r²SCAN run on LaNiGe2Sn (I4mm) finished: ΔHf = -0.56 eV/atom
HSE run on AlLi2Zn3 (R-3m) finished: average volume per atom = 16.4 Å^3/atom
r²SCAN run on CuNbO3 (C2/m), biaxially strained by -1.5% in the (100) plane finished: average volume per atom = 13.4 Å^3/atom; vs lab value: unstrained CuNbO3 (C2/m): volume 13.54 Å³/atom (diffraction)
GGA-PBEsol run on CdCu3 (Pm-3m), fixed Au3Cd cell finished: near-Fermi-level density of states (DOS, window half-width ≈ 0.2 eV) = 0.351 states/eV per atom, direction-averaged ωp = 8.156 eV, orientationally averaged ρλ figure of merit = 8.477 10⁻¹⁶ Ω m²